Calculated properties

Within HSE06, N5Sr2W2 (Ima2, no. 46) is found to have a formation enthalpy of -0.70 eV per atom. NiAs-type SbTi (P63/mmc, no. 194) was studied in LDA, where its formation enthalpy equals -0.52 eV per atom. Experiment gives SbTi (P63/mmc) a formation enthalpy of -127 kJ/mol (give or take 0.025, at 298 K, by direct synthesis calorimetry). Within r2SCAN, Ti3B4 (Immm) is found to have a formation enthalpy of -1.00 eV per atom. Within r2SCANh, Li2S4SiSn (Cm, no. 8) is found to have a formation enthalpy of -1.03 eV per atom. O20Sn9Ti (C2/m, no. 12) was studied in r2SCAN+rVV10, where its formation enthalpy equals -2.09 eV per atom. AsHo3S2 (Immm, no. 71) was studied in r2SCAN, where its formation enthalpy equals -2.14 eV per atom. Ga3Sc10Te3 (P-62m, no. 189) was studied in r2SCAN+rVV10, where its formation enthalpy equals -0.84 eV per atom. Hf3C2N (Immm) was studied in r2SCAN, where its formation enthalpy equals -1.45 eV per atom.